First-principles data

formula	symmetry	case	measured	theory	volume per atom [Å3/atom]
monoclinic C2H6Cd	P2_1/c	at 4 GPa	C2H6Cd (P21/c) at ambient pressure: volume 11.16 Å³/atom (150 K, diffraction)	PET-OMAD-S+D3(BJ) (machine-learned potential)	7.7
rhombohedral FePd2Au	R-3m	-	-	PET-OMat-S (machine-learned potential)	15.3